Compound  Symmetry  Case  Functional  Result  experimental value
Mn4RuGe  No. 65  -  HSE06  calculated bandgap energy 0.00 eV  -
ordered NbPdGe0.5Si0.5  No. 26  -  PET-OMat-S (machine-learned potential)  formation enthalpy -0.61 eV per atom  -
TaW3Se8  No. 187  ε_[11-20] = -1%, uniaxial  MVS  calculated bandgap energy 0.00 eV  -
Hg5Sn2S7  No. 12  under 2 GPa  SCAN  D(E) averaged from about 0.4 eV below to about 0.4 eV above E_F 0.237 states/eV per atom  -
ordered PbS0.625Se0.375  No. 12  C2/m ordering, 38% unlike pairs  r2SCAN  ρ 7.699 g/cm^3; mean NN distance 2.998 Å; lattice parameter along the a axis 18.66 Å; unit cell dimension b 4.277 Å; length of lattice vector c 14.20 Å; β (conventional cell) 128.5 °  -
anatase TiO2  I41/amd  -  Buckingham (force field)  cell volume per atom 11.3 Å^3/atom  volume = 11.35 Å³/atom (298 K, diffraction)
LiZnCdGaSe4  No. 82  +0.75% equibiaxial strain in (110)  PBEsol  reciprocal of the direction-averaged inverse hole effective mass 0.339 mₑ; total energy per atom referenced to zero strain 0.643 meV/atom; mean biaxial stress (tension positive) 0.589 GPa  -
Ba2Sc2O5  No. 123  under 9 GPa  HSE06  cell volume per atom 14.6 Å^3/atom  -